Formula  Symmetry  Case  Method  Remark  Result  measured
Ni6TlAlN2  P4/mmm  +2.25% biaxial strain in the (001) plane  r2SCAN  -  computed E_gap 0.00 eV  -
GaN  P6_3/mmc, hexagonal  P = 1.5 GPa  LDA  -  volume 14.1 Å3/atom  GaN (P63mc) at ambient pressure: volume = 11.52 Å³/atom (diffraction)
PbO  -  2D sheet  SevenNet-0+D3(BJ) (machine-learned potential)  without LO-TO splitting  highest phonon wavenumber at q = 0 (without LO–TO splitting) 456 cm⁻¹  -
wurtzite GaP  P6_3mc, hexagonal  -  GFN1-xTB (tight binding)  -  volume 22.5 Å3/atom  GaP (F-43m): volume = 20.24 Å³/atom (diffraction)